Simulation summary

InSbNAs [No. 156], at the lattice parameters of InGaNAs by PBE -> mean distance to the nearest neighbour 2.270 Å, mean distance from the Sb site to its 3 nearest neighbours 2.182 Å
YScO3 [No. 221] by PBE -> energy of formation -3.07 eV/atom
orthorhombic perovskite BaTiO3 by PBE -> volume 13.5 Å³/atom; vs expt.: volume = 12.87 Å³/atom (diffraction)
TaMoS2Se2 [No. 187], ε_biax = +1.5% in the (0001) plane by PBE+D3(BJ) (remark: doubtful: the average over energy may be far from the value at the Fermi level itself, and can even change the other way) -> density of states within about 0.2 eV of the Fermi level 0.427 states/eV per atom
Sn7ZnO8 [No. 25], -1.5% equibiaxial strain in (001), other strain components zero by PBE+D3(BJ) -> calculated smallest direct gap 1.269 eV
Na2Mn2PAs [No. 99], (001)-layered antiferromagnetic order by AM05 (remark: doubtful: it includes the strain energy of another functional's geometry) -> energy relative to the ferromagnetic start -9.32 meV per Mn atom
Mo2SSe3 [No. 156], uniaxial strain ∥ [0001]: +3.6% by GFN1-xTB (tight binding) (remark: doubtful: it relaxed to a cell whose proportions differ from the given one's by over 8%) -> mean electron mass 0.88 m_e
In3Ga4N2As5 [R3m] by PET-OMAD-S (machine-learned potential) -> shear modulus (Hill average) 20.90 GPa, Young's modulus (Hill average) 57.06 GPa, elastic constant C11 97.61 GPa, elastic constant C12 61.59 GPa, elastic constant C13 42.64 GPa, elastic constant C33 150.2 GPa
HfAgGe [No. 139] by PET-OMat-S (machine-learned potential) (remark: without LO-TO splitting) -> top optical phonon 202 cm-1
TaWC2 [P4/mmm] by r2SCAN -> density of states within about 0.2 eV of the Fermi level 0.385 states/eV per atom, mean Fermi velocity 8.690 10⁵ m/s
AuInClBr [Amm2] by TPSS -> calculated band gap 0.00 eV
ZrCo6Ge6 [No. 191] by r²SCAN+rVV10 -> calculated band gap 0.00 eV
WSeS [P-6m2], -2.25% uniaxial strain along [11-20], other dimensions held by SevenNet-0+D3(BJ) (machine-learned potential) -> energy relative to the unstrained cell 5.143 meV/atom, uniaxial stress, positive in tension -3.958 GPa
V6Ni16Si7 G-phase by PBE -> lattice constant a 11.04 Å; vs expt.: a = 11.13 Å (G phase, Mg6Mn23 type)
Ga6N5P [Cm] by MS2 -> calculated band gap 0.00 eV
Li4NiPdAs4 [No. 12], ε_biax = +1% in the (001) plane by PBEsol -> lattice constant a 12.71 Å, lattice constant b 5.418 Å, lattice constant c 5.031 Å, density 4.724 g/cm³, mean distance to the nearest neighbour 2.527 Å, shortest distance from Ni to its first shell of neighbours 2.378 Å
B3N2P [No. 156] by r2SCAN -> density of states within about 0.4 eV of the Fermi level 0.051 states/eV per atom
MnFe2Ni9 [No. 65], ε_biax = +1.6% in the (001) plane by PBEsol -> net moment 1.21 μB/atom
GaAlS3 [No. 31] by PBE+D3(BJ) -> hole mass (harmonic mean over directions) 1.184 m_e
SiZrGe2O8 [No. 25] by HSE06@PBE -> calculated band gap 4.10 eV
WMoS2Se2 [No. 187] by rev-vdW-DF2 -> volume 19.2 Å³/atom
Pb [No. 225], pressure: 2 GPa by LDA -> density of states within about 0.2 eV of the Fermi level 0.478 states/eV per atom, mean Fermi velocity 14.59 10⁵ m/s, Drude plasma energy (mean over directions) 9.742 eV, resistivity times mean free path, ρλ (mean over directions) 7.743 10⁻¹⁶ Ω m²; vs expt.: Pb (Fm-3m) at ambient pressure: plasma energy = 7.36 eV (Drude fit by eye to infrared optical constants)
MgLa2GeO6 [No. 123] by LAK (remark: doubtful) -> hole mass (harmonic mean over directions) 1.327 m_e
HfZrO4 [No. 115], +6.75% [001]/[110] shear strain by PBEsol -> calculated band gap 4.21 eV
LaYAl2O6 [No. 123], pressure: 10 GPa by PBEsol -> change in volume -4.213 %
RuNiAl2 [P4/mmm] by PBE -> density of states within about 0.2 eV of the Fermi level 0.349 states/eV per atom, mean Fermi velocity 5.346 10⁵ m/s
Pd2NiGe2Si [No. 115] by SevenNet-l3i5 (machine-learned potential) -> lowest optical phonon at the zone centre (negative if imaginary) 42.44 cm⁻¹
MoSe2, two-dimensional crystal, +2.4% in-plane uniaxial strain perpendicular to the shortest lattice vector, other dimensions fixed by PBEsol -> mean distance to the nearest neighbour 2.518 Å, height between the outermost atoms 3.300 Å, shortest distance from Mo to its first shell of neighbours 2.518 Å, longest distance from Mo to its first shell of neighbours 2.534 Å
LiSbHf2O6 [No. 121] by SevenNet-0 (machine-learned potential) -> volume 13.1 Å³/atom
AlB5As6 [No. 6] by GFN1-xTB (tight binding) -> lowest optical phonon at the zone centre (negative if imaginary) -61.52 cm⁻¹
SrPbZrTiO6 [No. 99], uniaxial strain ∥ [001]: -3% by PBEsol -> mean transverse strain 0.881 %
CrN [No. 194] by PBEsol -> density 6.985 g/cm³, mean distance to the nearest neighbour 1.998 Å, lattice constant a 2.666 Å, lattice constant c 5.099 Å, mean distance from the Cr site to its 6 nearest neighbours 1.998 Å; vs expt.: CrN (B1, Fm-3m): density = 6.1 g/cm³ (X-ray density)